Within r²SCAN+U, Ca2 F6 Mn1 (P-3m1, #164) is found to have a max. atomic moment of 4.37 μB, a saturation magnetisation μ_0M_s of 0.00 T and an E(lowest non-FM order) − E(FM) of -4 meV per magnetic atom.
Within r²SCAN, Pt1 Si2 Y2 (C2/m, #12) is found to have a max. atomic moment of 0.15 μB, a saturation magnetisation μ_0M_s of 0.06 T and an absolute DOS spin polarization at E_F of 49 %.
Within r²SCAN+rVV10, EuHfF7 (P21/m) (remark: the magnetic order is undecided) is found to have a max. atomic moment of 5.86 μB, a saturation magnetisation μ_0M_s of 0.49 T and an E(lowest non-FM order) − E(FM) of 0.0 meV per magnetic atom.
B2 Fe1 Mo2 (P4/mbm, #127) was studied in r²SCAN, where its max. atomic moment equals 2.55 μB, its saturation magnetisation μ_0M_s equals 0.00 T, its absolute DOS spin polarization at E_F equals 0.00 % and its E(lowest non-FM order) − E(FM) equals -88 meV per magnetic atom.
Within r²SCAN+U+rVV10, Cu1 Gd1 O2 (R-3m, #166) is found to have a max. atomic moment of 6.85 μB, a saturation magnetisation μ_0M_s of 0.00 T and an E(lowest non-FM order) − E(FM) of -5 meV per magnetic atom.
B1 Mn1 Y1 (P4/nmm, #129) was studied in r²SCAN (remark: the magnetic order is undecided), where its max. atomic moment equals 2.11 μB, its saturation magnetisation μ_0M_s equals 0.48 T, its absolute DOS spin polarization at E_F equals 11 % and its E(lowest non-FM order) − E(FM) equals 4 meV per magnetic atom.
Within r²SCAN, Ni1 O4 Rh2 (I41/amd, #141) is found to have a max. atomic moment of 1.52 μB, a saturation magnetisation μ_0M_s of 0.00 T and an E(lowest non-FM order) − E(FM) of -9 meV per magnetic atom.
CoZn3 (I4/mmm) was studied in r²SCAN, where its max. atomic moment equals 1.29 μB, its saturation magnetisation μ_0M_s equals 0.24 T, its absolute DOS spin polarization at E_F equals 49 % and its E(lowest non-FM order) − E(FM) equals 9 meV per magnetic atom.
Mn1 Ru1 Sn4 (I422, #97) was studied in r²SCAN (remark: the magnetic order is undecided), where its max. atomic moment equals 3.55 μB, its saturation magnetisation μ_0M_s equals 0.00 T, its absolute DOS spin polarization at E_F equals 0.00 % and its E(lowest non-FM order) − E(FM) equals -1 meV per magnetic atom.
hexagonal GdInO3 was studied in HSE06 (remark: the magnetic order is undecided), where its max. atomic moment equals 6.89 μB, its saturation magnetisation μ_0M_s equals 0.38 T and its E(lowest non-FM order) − E(FM) equals -2 meV per magnetic atom.
Fe2 O5 Ti1 (Cmcm, #63) was studied in r²SCAN+U, where its max. atomic moment equals 3.90 μB, its saturation magnetisation μ_0M_s equals 0.00 T and its E(lowest non-FM order) − E(FM) equals -116 meV per magnetic atom.
Within r²SCAN, Ga1 O4 Ru1 (P2/c, #13) is found to have a max. atomic moment of 1.41 μB, a saturation magnetisation μ_0M_s of 0.00 T and an E(lowest non-FM order) − E(FM) of -58 meV per magnetic atom.
O10 Sr1 V4 (P-1, #2) was studied in r²SCAN+U (remark: the magnetic order is undecided), where its max. atomic moment equals 0.66 μB, its saturation magnetisation μ_0M_s equals 0.12 T and its E(lowest non-FM order) − E(FM) equals 0.0 meV per magnetic atom.
RbMnF4·H2O (C2/c, #15) was studied in r²SCAN+U, where its max. atomic moment equals 3.28 μB, its saturation magnetisation μ_0M_s equals 0.00 T and its E(lowest non-FM order) − E(FM) equals -5 meV per magnetic atom. When RbMnF4(H2O) (phase not stated) is measured, the ordered moment is 3.46 μB (powder, for Mn, neutron diffraction).
Within r²SCAN, Cr8 Cu3 Ni1 S16 (R3m, #160) is found to have a max. atomic moment of 2.70 μB, a saturation magnetisation μ_0M_s of 0.48 T and an absolute DOS spin polarization at E_F of 69 %.
Br2 Cl2 Pu1 (Cmmm, #65) was studied in r²SCAN+D4 (remark: the magnetic order is undecided), where its max. atomic moment equals 3.91 μB, its saturation magnetisation μ_0M_s equals 0.29 T and its E(lowest non-FM order) − E(FM) equals 0.0 meV per magnetic atom.
Within r²SCAN, As2 Mn1 Mo1 (P21/m, #11) is found to have a max. atomic moment of 3.73 μB, a saturation magnetisation μ_0M_s of 0.00 T, an absolute DOS spin polarization at E_F of 0.00 % and an E(lowest non-FM order) − E(FM) of -86 meV per magnetic atom.
wurtzite MnO was studied in r²SCAN, where its max. atomic moment equals 3.88 μB, its saturation magnetisation μ_0M_s equals 0.00 T and its E(lowest non-FM order) − E(FM) equals -225 meV per magnetic atom. Experiment gives MnO (phase not stated) an ordered moment of 4.58 μB (for Mn, type-II antiferromagnetic phase).
Within r²SCAN, B4 Co4 Na1 (P42/n, #86) is found to have a max. atomic moment of 0.60 μB, a saturation magnetisation μ_0M_s of 0.00 T, an absolute DOS spin polarization at E_F of 0.00 % and an E(lowest non-FM order) − E(FM) of -10 meV per magnetic atom.
Within r²SCAN+U, Mn1 N2 O6 (Pa-3, #205) is found to have a max. atomic moment of 4.33 μB, a saturation magnetisation μ_0M_s of 0.00 T and an E(lowest non-FM order) − E(FM) of -1 meV per magnetic atom.
Fe1 Nb1 Te2 (P21/c, #14) was studied in r²SCAN+rVV10 (remark: the magnetic order is undecided), where its max. atomic moment equals 2.52 μB, its saturation magnetisation μ_0M_s equals 0.24 T, its absolute DOS spin polarization at E_F equals 32 % and its E(lowest non-FM order) − E(FM) equals 1 meV per magnetic atom.
Ni2 Sc1 Si3 (I4/mmm, #139) was studied in r²SCAN (remark: the magnetic order is undecided), where its max. atomic moment equals 0.34 μB, its saturation magnetisation μ_0M_s equals 0.05 T, its absolute DOS spin polarization at E_F equals 4 % and its E(lowest non-FM order) − E(FM) equals 0.0 meV per magnetic atom.
Sr2GdMoO6 (P21/c) was studied in HSE06 (remark: the magnetic order is undecided), where its max. atomic moment equals 6.85 μB, its saturation magnetisation μ_0M_s equals 0.66 T and its E(lowest non-FM order) − E(FM) equals -1 meV per magnetic atom.
Fe2 O1 Se2 Sr1 (Pmmn, #59) was studied in r²SCAN, where its max. atomic moment equals 2.97 μB, its saturation magnetisation μ_0M_s equals 0.00 T and its E(lowest non-FM order) − E(FM) equals -80 meV per magnetic atom. When Fe2 O1 Se2 Sr1 (Pmmn) is measured, the ordered moment is 3.46 μB (for Fe, 10 K, neutron powder diffraction).